Computed values

Formula; Space group; Case; Theory; Remark; Result; expt.
magnesium aluminum oxide; Imma, No. 74; -; DFT-LDA; doubtful: it includes the strain energy of another functional's geometry; formation energy per atom -3.29 eV/atom; MgAl2O4 (spinel, Fd-3m): formation enthalpy -552.8 kcal/mol (298 K)
GeMgSeTe; P-6m2; -; rev-vdW-DF2; -; formation energy per atom -0.41 eV/atom; -
wurtzite indium(III) phosphide; P6_3mc, No. 186; -; MACE-MPA-0 (machine-learned potential); -; "Voigt–Reuss–Hill shear modulus 28.24 GPa; aggregate Young's modulus Y (VRH) 74.01 GPa; elastic stiffness c11 105.4 GPa; elastic stiffness c12 55.41 GPa; elastic stiffness c13 37.12 GPa; elastic stiffness c33 115.7 GPa"; "InP (F-43m): Young's modulus 86 GPa; InP (zincblende, F-43m): shear modulus 36.5 GPa (isotropic polycrystal average)"
PtCu5Al2; R-3m, No. 166; under 2 GPa pressure; r2SCAN meta-GGA; -; ΔV/V0 -1.159 %; -
La4ZrSi2O12; R-3, No. 148; (0001) in-plane biaxial strain of -2.4%, no out-of-plane cell relaxation; r2SCAN meta-GGA; -; "mean nearest-neighbour (NN) spacing 1.938 Å; shortest bond length from Si to its first coordination sphere 1.732 Å; maximum distance from Si to its first-shell neighbors 1.835 Å"; -
indium(III) nitride; -; -; DFT (PBEsol); doubtful; "Voigt–Reuss–Hill shear modulus 52.95 GPa; aggregate Young's modulus Y (VRH) 140.6 GPa; elastic stiffness c11 213.4 GPa; elastic stiffness c12 108.5 GPa; elastic stiffness c13 89.03 GPa; elastic stiffness c33 222.2 GPa"; "C12 104 GPa (wurtzite, 300 K); InN (P63mc): C11 225 GPa (film, grazing-incidence inelastic x-ray scattering), C13 108 GPa (film, grazing-incidence inelastic x-ray scattering), C33 265 GPa (film, grazing-incidence inelastic x-ray scattering)"
HgZnNCl; P3m1, No. 156; -; PET-OMat-S+D3(BJ) (machine-learned potential); without LO-TO splitting; highest phonon wavenumber at q = 0 (without LO–TO splitting) 558 cm^-1; -
MnIr2NiAl4; Cmmm, No. 65; using the MnCo2NiAl4 cell parameters; DFT (PBEsol); -; total magnetic moment per atom 0.12 μ_B/atom; -